First-principles data

When trigonal NiSi₆ (No. 164) is calculated with r2SCAN, the total magnetic moment per atom is 0.00 μB/atom.
We ran r2SCAN, from the optical spectrum on triclinic Na₇CdBC₅₇ (No. 1) and found that its plasma frequency of the Drude term is 2.91 eV.
When BaGe2 (P4332) is calculated with r2SCAN, the density ρ is 5.60 g cm⁻³, the energy relative to competing phases is 50 meV/atom and the cohesive energy per atom is 3.85 eV/atom. When BaGe2 (orthorhombic BaSi2 type, Pnma) is measured, the density is 5.14 g/cm³.
When orthorhombic KCuP₃ (No. 69) is calculated with HSE06, the calculated smallest direct band-gap energy Eg,dir is 0.61 eV.
We ran r2SCAN on zircon-type lanthanum vanadate and found that its maximum zone-center phonon frequency without the nonanalytic correction is 883 cm^-1, its dominant Raman peak position (120–400 cm⁻¹ window) is 375 cm^-1, its Raman scattering efficiency of the strongest peak in the 120–400 cm⁻¹ range is 286.2 10⁻⁹ per cm and steradian, its total Raman scattering efficiency in the 120–400 cm⁻¹ range (excluding LO modes) is 548.1 10⁻⁹ per cm and steradian and its fraction of the full spectrum's integrated Raman intensity due to the strongest line from 120 to 400 cm⁻¹ is 26 %. Experimentally, LaVO4 (monoclinic monazite, P21/c) has a highest zone-centre phonon of 874.1 cm⁻¹ (powder, 300 K, Raman spectroscopy).
When trigonal In₄Se₅ (No. 156) is calculated with HSE06+D3, the cell volume per atom is 26.4 Å³/atom.
When tetragonal Th₂Au₃N₂ (No. 139) is calculated with r2SCAN, the calculated E_gap is 0.00 eV.
When orthorhombic IrGe (No. 62) is calculated with PBEsol, quasi-harmonic to first order, the orientationally averaged linear TEC α at T = 300 K (GGA-PBEsol) is 7.8 10⁻⁶/K, the linear thermal expansivity α averaged from 300 K to 1000 K using the PBEsol functional is 8.2 10⁻⁶/K, the mode-averaged Grüneisen parameter at 300 K calculated with the PBEsol functional is 1.67 and the αV BT (300 K, PBEsol) is 4.30 MPa/K.
When cubic Ti₃Pd₈In₅ (No. 221) is calculated with r2SCAN, from the optical spectrum, the plasma frequency of the Drude term is 4.06 eV.
We ran r2SCAN on tetragonal Pd₉In₂Sn (No. 123) and found that its cell volume per atom is 16.0 Å³/atom.
When cubic TcSi (No. 221) is calculated with PBE, the density ρ is 8.00 g cm⁻³, the energy relative to competing phases is 94 meV/atom, the cohesive energy per atom is 6.15 eV/atom and the DOS at EF is 0.70 per eV per atom. In experiments on TcSi (P213), the density is 7.848 g/cm³ (X-ray).
We ran the Bethe-Salpeter equation (on r2SCAN's bands) on Na2SnO2 (P212121) (gap: G0W0) and found that its lowest singlet exciton binding energy from the Bethe–Salpeter equation is 0.604 eV, its energy offset ΔE of the lowest optically bright exciton from the lowest singlet state is 0.000 meV, its energy of the first non-dark singlet exciton relative to the lowest singlet is 0.000 meV, its total oscillator strength density of the lowest-lying bright exciton is 2.81 per nm³, its oscillator strength f of the lowest-energy bright exciton, maximized over light polarization is 8.4 per nm³ and its energy of the lowest singlet exciton relative to the lowest triplet is 573.6 meV.
When KLiBeO2 (C2/c) is calculated with r2SCAN, the calculated E_gap is 6.19 eV.
We ran rev-vdW-DF2 on Ga2ICl7 (C2) and found that its cell volume per atom is 30.1 Å³/atom.
When orthorhombic Yb₂InN (No. 63) is calculated with r2SCAN (remark: the magnetic order is undecided), the total magnetic moment per atom is 0.14 μB/atom.
We ran r2SCAN on rhombohedral ScMo₂B₆ (No. 166) and found that its density ρ is 5.97 g cm⁻³, its cohesive energy per atom is 6.46 eV/atom and its DOS at EF is 0.204 per eV per atom.
We ran rev-vdW-DF2 on rhombohedral PtTe (No. 166) and found that its enthalpy of formation is -0.27 eV/atom.
When monoclinic BiBr (bismuth monobromide) (No. 12) is calculated with HSE06, the calculated E_gap is 1.06 eV.
We ran r2SCAN on cubic Li₂CdAl (No. 216) (spin-restricted) and found that its cell volume per atom is 16.9 Å³/atom.
We ran HSE06 on Sc2(CO3)F4 (Amm2) and found that its cell volume per atom is 14.0 Å³/atom.
We ran r2SCAN, of the electrons alone, at long wavelengths on orthorhombic AgBiCdSe₃ (No. 44) and found that its birefringence Δn is 1.189 and its refraction index is 4.478.
We ran r2SCAN on trigonal NaLi₂Br₃ (No. 164) and found that its isochoric thermal pressure coefficient γV at 300 K from r²SCAN is 3.84 MPa/K and its adiabatic temperature rise per unit pressure at 300 K from r2SCAN is 25.4 K/GPa.
When chalcopyrite ZnGeP2 (I-42d) is calculated with HSE06, the calculated smallest direct band-gap energy Eg,dir is 2.04 eV. When it is measured, the smallest direct gap is 2.37 eV (chalcopyrite, 298 K).
When hexagonal NaH (sodium hydride) (No. 194) is calculated with rev-vdW-DF2, the total magnetic moment per atom is 0.00 μB/atom.